Simulation summary

Compound & Space group & System & Functional & Remark & Computed bandgap energy [eV] & measured \\
\hline
InGaAl2P4 & Pm & - & DFT-PBE & doubtful: the cell isn't fully relaxed & 1.31 & - \\
alpha-CsPbI$_3$ & Pm-3m, no. 221 & - & PBEsol0 & - & 2.57 & - \\
Cs$_2$ScTlCl$_6$ & Fm-3m, no. 225 & +1.6% biaxial strain in the (001) plane, other dimensions held & DFT-HSE06 & - & 4.70 & - \\
BaSrTi$_2$O$_6$ & Imm2, no. 44 & - & GW (G₀W₀@PBE) & - & 3.55 & Ba0.5Sr0.5TiO3 (alloy, Pm-3m): optical gap 3.96 eV (film) \\
full-Heusler Co$_2$MnGe & - & - & DFT-r2SCAN & - & 0.00 & band gap 0 eV (L21 Heusler, metallic, no gap) \\
TiTaCu6 & Pmm2 & - & rSCAN & - & 0.00 & - \\
Mg$_4$SeTe$_3$ & P3m1, no. 156 & - & HSE06+D3(BJ) & - & 2.85 & - \\
SrCaZr2O6 & P4/mmm & - & HSE06@PBE & - & 5.22 & - \\
Nb$_6$AlSb & Pm-3, no. 200 & - & DFT (LDA) & - & 0.00 & - \\
GeS$_{8}$Sb$_{2}$Sc$_{2}$Sn & No. 21 & - & HSEsol & doubtful: the step to a band edge, which was taken from another method's bands, may not hold here & 0.43 & - \\
In$_2$GaAlP$_4$ & P-42m, no. 111 & - & B3LYP & - & 2.38 & Al0.25Ga0.25In0.5P (alloy, F-43m): band gap 2.25 eV (disordered alloy, at direct-indirect crossover composition) \\
Ca$_2$FeMoBi$_4$ & P-4m2, no. 115 & at 3 GPa & DFT-PBE & - & 0.00 & - \\
Fe1 La2 O6 Sn1 & Fm-3m & 10 GPa & DFT-r2SCAN & - & 0.00 & - \\
HfTiO$_4$ & I-4m2, no. 119 & at 20 GPa & DFT (LDA) & - & 2.12 & HfTiO4 (orthorhombic, Pbcn): optical gap 3.42 eV (film, as deposited, indirect allowed transition, XPS Hf:Ti 0.48:0.52, optical absorption) \\
BaCaMg$_2$Zn$_2$ & Amm2, no. 38 & +1% biaxial strain in the (100) plane & DFT-PBE & - & 0.00 & - \\
ZrTiSe$_4$ & I-4m2, no. 119 & - & HSE03 & - & 0.00 & - \\
VN & P63mc & - & TPSS & - & 0.00 & VN (NaCl type, Fm-3m): band gap 0 eV (a metal, no gap) \\
Si$_2$GeO$_6$ & C2, no. 5 & -3% biaxial strain in the (001) plane & DFT-HSE06 & - & 6.57 & - \\
Ge2Si3 & R3m & +2.4% biaxial strain in the (0001) plane, other dimensions held & DFT-PBEsol & - & 0.37 & - \\
SrCaGe & Pnma, no. 62 & - & HSE06@PBE & - & 0.87 & - \\
GeSiN$_2$O & P2$_1$, no. 4 & - & LDA+U & - & 3.96 & - \\
CdAl$_2$SnO$_6$ & P-3m1, no. 164 & - & r²SCAN+rVV10 & - & 0.00 & - \\
GeSe & - & 2D slab & DFT-r2SCAN & - & 1.28 & - \\
Cs2CuAlCl6 & Fm-3m & on the lattice of Cs2CuAlBr6 & HSE03 & - & 2.52 & - \\
Ga$_2$AlP$_3$ & Imm2, no. 44 & - & PBE0@PBE & - & 2.84 & - \\
AlBNP & P3m1, no. 156 & -1% biaxial strain in the (0001) plane & GW (G₀W₀@PBE) & doubtful: the step to a band edge, which was taken from another method's bands, may not hold here & 2.05 & - \\
rhombohedral perovskite KNbO$_3$ & - & +1% uniaxial strain along [11-20] & mBJ & - & 2.85 & - \\
Cd$_2$BiPTe$_6$ & P31m, no. 157 & - & MS2 & - & 0.00 & - \\
Cu3Au-type MnPd$_3$ & - & - & DFT-r2SCAN & - & 0.00 & - \\
HfZrO$_4$ & P-4m2, no. 115 & - & DFT (LDA) & - & 4.14 & - \\
Au6In4SnBi & C2/m & -1.2% biaxial strain in the (010) plane & DFT-PBE & - & 0.00 & - \\
Co5Zn8 & I-43m & - & DFT-PBE & - & 0.00 & - \\